Simulation summary

We ran GAM on Ga2Al5GeSb8 (space group C2) (mid pair) and found that its theoretical widest band gap in the vicinity of the Fermi level is 0.337 eV and its theoretical E_LUMO − E_HOMO is 0.000 eV.
When an As substitutional on Te (AsTe) in Cs6OTe2 (space group Fm-3m) (As doping level: 25%) is calculated with HSE (remark: doubtful: the run may have ended in a false, metastable or unconverged electronic or spin state), the theoretical widest band gap in the vicinity of the Fermi level is 0.965 eV and the theoretical E_LUMO − E_HOMO is 0.000 eV.
We ran HSE on a P substitutional on O (PO) (site 1 of 3) in Al2O3 (aluminium oxide) (space group P21/c) (P doping level: 4.17%) and found that its theoretical widest band gap in the vicinity of the Fermi level is 1.705 eV, its theoretical E_LUMO − E_HOMO is 1.369 eV, its total magnetic moment per cell is 1 μB and its maximum atom-resolved spin moment is 0.336 μB. Experiment gives undoped Al2O3 (phase not stated) a band gap of 8.8 eV (approximate).
We ran GW (G₀W₀@HSE06) on a neutral Sc-site vacancy (VSc) (site 1 of 2) in ordered Sc0.5Al0.5N (space group R3m) (32-atom supercell) (remark: doubtful) and found that its theoretical widest band gap in the vicinity of the Fermi level is 1.454 eV.
When a neutral Sr-site vacancy (v_Sr) (23-fold site) in Sr3VSi2O8 (space group P-3m1) (42-atom supercell) is calculated with CAM-B3LYP (remark: doubtful: the run may have ended in a false, metastable or unconverged electronic or spin state), the theoretical widest band gap in the vicinity of the Fermi level is 3.263 eV, the theoretical E_LUMO − E_HOMO is 1.591 eV and the maximum atom-resolved spin moment is 1.913 μB.
When NaBaGaF6 (space group P312) is calculated with evGW0@r2SCAN, the theoretical widest band gap in the vicinity of the Fermi level is 10.72 eV and the theoretical E_LUMO − E_HOMO is 10.72 eV.
We ran DD-RSH-CAM on a neutral Sc-on-Al antisite (ScAl) in MgScAlO4 (space group Imma) (28-atom supercell) and found that its theoretical widest band gap in the vicinity of the Fermi level is 7.894 eV and its theoretical E_LUMO − E_HOMO is 7.894 eV.
When a Ga substitutional on B (GaB) (next to 3 P and 1 Sb) in B3P2Sb (space group Imm2) (1 in every 27 substituted) is calculated with HSE, the theoretical widest band gap in the vicinity of the Fermi level is 1.173 eV and the theoretical E_LUMO − E_HOMO is 1.173 eV.
When a P substitutional on Mo (PMo) in molybdic oxide-II (space group P21/m) (P doping level: 25%) is calculated with mBEEF, the theoretical widest band gap in the vicinity of the Fermi level is 2.013 eV and the theoretical E_LUMO − E_HOMO is 1.032 eV. As measured, undoped MoO3 (orthorhombic layered, Pnma) has a band gap of 3.0 eV.
When a Cs substitutional on K (CsK) in KAuBr6 (space group P-1) (1 in every 4 substituted) is calculated with GW (G₀W₀@PBE), the theoretical widest band gap in the vicinity of the Fermi level is 2.913 eV and the theoretical E_LUMO − E_HOMO is 2.913 eV.
We ran LDA on a Br substitutional on Se (BrSe) (site 2 of 6) in BiAs3Se6 (space group P21/m) (1 in every 24 substituted) and found that its theoretical widest band gap in the vicinity of the Fermi level is 0.337 eV and its theoretical E_LUMO − E_HOMO is 0.000 eV.
We ran B3LYP on Rb2K2CdBi2 (space group R-3m) and found that its theoretical widest band gap in the vicinity of the Fermi level is 1.304 eV and its theoretical E_LUMO − E_HOMO is 1.304 eV.
We ran HSE on a neutral S vacancy (site 5 of 6) in Zn7S6Te (space group Cm) (42-atom cell) and found that its theoretical widest band gap in the vicinity of the Fermi level is 2.229 eV and its theoretical E_LUMO − E_HOMO is 2.229 eV.
When a Cl substitutional on S (ClS) (site 1 of 3) in γ-lithium orthothiophosphate (1 in every 16 substituted) is calculated with mTASK, the theoretical widest band gap in the vicinity of the Fermi level is 1.835 eV and the theoretical E_LUMO − E_HOMO is 1.835 eV.
When NbVI6 (space group P-31m) is calculated with HSE06+D3(BJ), the theoretical widest band gap in the vicinity of the Fermi level is 0.875 eV, the theoretical E_LUMO − E_HOMO is 0.875 eV and the maximum atom-resolved spin moment is 2.553 μB.
We ran BEEF-vdW on a neutral Cd-site vacancy (VCd) in CdInGaO4 (space group Cm) (28-atom supercell) and found that its theoretical widest band gap in the vicinity of the Fermi level is 0.602 eV and its theoretical E_LUMO − E_HOMO is 0.000 eV.
When a neutral In-on-B antisite (InB) in InAl2BP4 (space group Pm) (32-atom supercell) is calculated with r2SCANh, the theoretical widest band gap in the vicinity of the Fermi level is 1.623 eV and the theoretical E_LUMO − E_HOMO is 1.623 eV.
We ran HSE on ScIn4GaN6 (space group Cm) and found that its theoretical widest band gap in the vicinity of the Fermi level is 1.568 eV and its theoretical E_LUMO − E_HOMO is 1.568 eV.
We ran DD-RSH-CAM+SOC on a Bi substitutional on P (BiP) in chalcopyrite magnesium germanium diphosphide (1 in every 20 substituted) and found that its theoretical widest band gap in the vicinity of the Fermi level is 1.842 eV and its theoretical E_LUMO − E_HOMO is 1.842 eV. Experiment gives undoped MgGeP2 (sphalerite, F-43m) a band gap of 2.0 eV.
When a Si substitutional on Sb (SiSb) (site 2 of 4) in Ga2Al3AsSb4 (space group P1) (1 in every 12 substituted) is calculated with GGA-PBEsol, the theoretical widest band gap in the vicinity of the Fermi level is 0.462 eV and the theoretical E_LUMO − E_HOMO is 0.000 eV.
When a neutral S-site vacancy (VS) (site 3 of 4) in SnPt2S4Se2 (space group P3m1) (36-atom supercell) is calculated with HISS, the theoretical widest band gap in the vicinity of the Fermi level is 1.717 eV and the theoretical E_LUMO − E_HOMO is 1.717 eV.
We ran HSE on a Ge substitutional on Al (GeAl) (site 2 of 3) in InAl5As6 (space group P-4m2) (Ge doping level: 20%) (remark: doubtful) and found that its theoretical widest band gap in the vicinity of the Fermi level is 0.839 eV.
We ran HSE12s on Mn substituting for Na in juangodoyite Na2CuC2O6 (space group P21/c) (1 in 8) (remark: doubtful) and found that its theoretical widest band gap in the vicinity of the Fermi level is 1.369 eV.
When a Mn substitutional on Zr (MnZr) in c-trizirconium tetranitride (1 in every 12 substituted) is calculated with DD-r2SCANH (remark: doubtful: the moment doesn't fit the electron count, so bands are partly filled on this k-mesh), the theoretical widest band gap in the vicinity of the Fermi level is 0.380 eV, the theoretical E_LUMO − E_HOMO is 0.000 eV, the total magnetic moment per cell is 3.75 μB and the maximum atom-resolved spin moment is 3.748 μB. In the lab, undoped Zr3N4 (cubic Th3P4 type, I-43d) shows a band gap of 1.6 eV (direct; spectroscopy combined with theory, soft X-ray spectroscopy).
When a Sc substitutional on W (ScW) in hexagonal tungstic oxide (space group P6/mmm) (1 in every 6 substituted) is calculated with GGA-PBEsol (remark: doubtful: the moment doesn't fit the electron count, so bands are partly filled on this k-mesh), the theoretical widest band gap in the vicinity of the Fermi level is 0.475 eV and the theoretical E_LUMO − E_HOMO is 0.000 eV. In the lab, WO3 (hexagonal, P6/mmm) shows an optical gap of 3.17 eV (nanostructure, hydrothermal nanosheet film grown with 20% ethanol, UV-Vis Tauc plot).
We ran EV93 on a Br substitutional on F (BrF) in PtS4F (space group P-1) (1 in every 4 substituted) and found that its theoretical widest band gap in the vicinity of the Fermi level is 1.666 eV and its theoretical E_LUMO − E_HOMO is 1.666 eV.
When a Hg substitutional on Ga (HgGa) (site 1 of 3) in monoclinic gallium(II) telluride (space group C2/m) (Hg doping level: 16.7%) is calculated with HSE06+D3(BJ) (remark: doubtful: the moment doesn't fit the electron count, so bands are partly filled on this k-mesh), the theoretical widest band gap in the vicinity of the Fermi level is 0.824 eV, the theoretical E_LUMO − E_HOMO is 0.000 eV, the total magnetic moment per cell is 0.720 μB and the maximum atom-resolved spin moment is 0.185 μB. Measurements on undoped GaTe (monoclinic layered, C2/m) find a band gap of 1.66 eV (photoluminescence).
We ran HSE on a Li substitutional on Sn (LiSn) in Sn2TiO4 (space group P42/mbc) (1 in every 8 substituted) and found that its theoretical widest band gap in the vicinity of the Fermi level is 1.470 eV and its theoretical E_LUMO − E_HOMO is 0.000 eV. In experiments on Sn2TiO4 (P42/mbc), the optical gap is 1.5 eV (roughly, the onset of the photovoltage, at an unstated temperature, by surface photovoltage spectroscopy, on a powder).
When Al substituting for In in Sc2InN3 (space group Pmmm) (1 in 4) is calculated with HSE, the theoretical widest band gap in the vicinity of the Fermi level is 1.867 eV and the theoretical E_LUMO − E_HOMO is 1.867 eV.
We ran HSE on a Ga substitutional on Mn (GaMn) in K6MnTe4 (space group P63mc) (1 in every 4 substituted) and found that its theoretical widest band gap in the vicinity of the Fermi level is 1.323 eV, its total magnetic moment per cell is 16 μB and its maximum atom-resolved spin moment is 4.613 μB.
When a Sb substitutional on Zn (SbZn) (site 1 of 5) in MgZn5SSe5 (space group Cm) (1 in every 15 substituted) is calculated with GW (G₀W₀@HSE06), the theoretical widest band gap in the vicinity of the Fermi level is 1.534 eV and the theoretical E_LUMO − E_HOMO is 1.534 eV.
We ran HSE on a neutral Cd-on-Hg antisite (CdHg) (site 1 of 3) in MgCdHg6S8 (space group P-42m) (32-atom supercell) and found that its theoretical widest band gap in the vicinity of the Fermi level is 1.144 eV and its theoretical E_LUMO − E_HOMO is 1.144 eV.